NaZn2 (space group Fd-3m, #227) was studied in GGA-PBEsol (remark: without LO-TO splitting), where its highest Γ-point phonon frequency equals 201 cm⁻¹.

Within GFN1-xTB (tight binding), alpha-Sn ((001) plane strained biaxially by -3%) (remark: without LO-TO splitting) is found to have a highest Γ-point phonon frequency of 224 cm⁻¹. Experimentally, Sn (diamond cubic (alpha-Sn), Fd-3m) has a highest zone-centre phonon of 198 cm⁻¹ (film, 300 K, Raman spectroscopy).

ordered Sn0.5Si0.5O2 (space group I-4, #82) (-2.4% uniaxial strain parallel to [001]) was studied in GGA-PBEsol (remark: without LO-TO splitting), where its highest Γ-point phonon frequency equals 940 cm⁻¹.

Within GGA-PBEsol, MoSiC2 (space group P-4m2, #115) (remark: without LO-TO splitting) is found to have a highest Γ-point phonon frequency of 775 cm⁻¹.

alpha-Pt2Si was studied in revPBE (remark: without LO-TO splitting), where its highest Γ-point phonon frequency equals 316 cm⁻¹.

TiGe3 (space group I4/mmm, #139) was studied in PET-OMat-S (machine-learned potential) (remark: without LO-TO splitting), where its highest Γ-point phonon frequency equals 208 cm⁻¹.

Within GGA-PBEsol, Nb2MoRu (space group P4/mmm) (remark: without LO-TO splitting) is found to have a highest Γ-point phonon frequency of 262 cm⁻¹.

Within r²SCAN, PdNiSi4 (space group P4/mmm, #123) (remark: without LO-TO splitting) is found to have a highest Γ-point phonon frequency of 370 cm⁻¹.

Within PET-OMAD-S (machine-learned potential), MgCd2Te3 (space group P3m1, #156) (remark: without LO-TO splitting) is found to have a highest Γ-point phonon frequency of 251 cm⁻¹.

3C-GaP (at a pressure of 2 GPa) was studied in GGA-PBEsol (remark: without LO-TO splitting), where its highest Γ-point phonon frequency equals 367 cm⁻¹. Experimentally, GaP (zinc blende, F-43m) at ambient pressure has a highest zone-centre phonon of 367 cm⁻¹ (Raman spectroscopy).

Within GGA-PBEsol, ordered Ga0.5In0.5N (space group R3m, #160) (remark: without LO-TO splitting) is found to have a highest Γ-point phonon frequency of 649 cm⁻¹.

Within r²SCAN, RuCuAl2 (space group P4/mmm, #123) (remark: without LO-TO splitting) is found to have a highest Γ-point phonon frequency of 421 cm⁻¹.

half-Heusler LuPtSb (space group F-43m) was studied in GGA-PBEsol (remark: without LO-TO splitting), where its highest Γ-point phonon frequency equals 149 cm⁻¹.

nickeline (NiAs) (space group P63/mmc) was studied in CHGNet 0.3.0 (machine-learned potential) (remark: without LO-TO splitting), where its highest Γ-point phonon frequency equals 194 cm⁻¹.

LiPtAl2 (space group Fm-3m) was studied in DFT-LDA (remark: without LO-TO splitting), where its highest Γ-point phonon frequency equals 432 cm⁻¹.

AlB2-type VB2 (space group P6/mmm, #191) was studied in PET-OMAD-S (machine-learned potential) (remark: without LO-TO splitting), where its highest Γ-point phonon frequency equals 932 cm⁻¹.

AuAg2Sn (space group P-3m1, #164) was studied in GGA-PBEsol (remark: without LO-TO splitting), where its highest Γ-point phonon frequency equals 163 cm⁻¹.

diamond cubic Si (space group Fd-3m) (at 6 GPa) was studied in GGA-PBEsol (remark: without LO-TO splitting), where its highest Γ-point phonon frequency equals 538 cm⁻¹. In the lab, Si (diamond, Fd-3m) at ambient pressure shows a highest zone-centre phonon of 15.56 THz, or 519 cm⁻¹ (Raman spectroscopy).

Within GGA-PBE, AlB2-type ScB2 (space group P6/mmm, #191) (at a pressure of 3 GPa) (remark: without LO-TO splitting) is found to have a highest Γ-point phonon frequency of 766 cm⁻¹.

Within r²SCAN, LiAgGe (space group P63/mmc, #194) (remark: without LO-TO splitting) is found to have a highest Γ-point phonon frequency of 346 cm⁻¹.

Within GGA-PBEsol, RhIrAl2 (space group P4/mmm, #123) (remark: without LO-TO splitting) is found to have a highest Γ-point phonon frequency of 426 cm⁻¹.

Ta3VC4 (space group Cmmm) was studied in r²SCAN (remark: without LO-TO splitting), where its highest Γ-point phonon frequency equals 746 cm⁻¹.

Ta3W3Al2 (space group R32, #155) was studied in GGA-PBEsol (remark: without LO-TO splitting), where its highest Γ-point phonon frequency equals 323 cm⁻¹.

Within PET-OMAD-S (machine-learned potential), half-Heusler TiCoSb (at a pressure of 2 GPa) (remark: without LO-TO splitting) is found to have a highest Γ-point phonon frequency of 255 cm⁻¹. When TiCoSb (half-Heusler, F-43m) at ambient pressure is measured, the highest zone-centre phonon is 264 cm⁻¹ (300 K, Raman spectroscopy).